Simulation summary

HISS run on rhombohedral Ba2BiTaO6, Se at the Ta position (SeTa), substitution level 1/4 finished: calculated widest gap near the Fermi level = 2.865 eV, calculated gap between filled and empty levels = 0.000 eV [observed: Ba2BiTaO6 (R-3): band gap = 3.2 eV (film, 40 nm, optical absorption)]
OFR2 run on Ir6Zn3Al2Ga (Cmmm) finished: energy of formation = -0.53 eV per atom
r²SCAN run on K2PdS2 (Immm), (100) surface, 9.0 Å film finished: surface energy = 0.95 J/m²
r²SCAN run on NaAlP2S6 (Fdd2), neutral Na interstitial, 40-atom cell finished: calculated widest gap near the Fermi level = 2.921 eV, calculated gap between filled and empty levels = 0.000 eV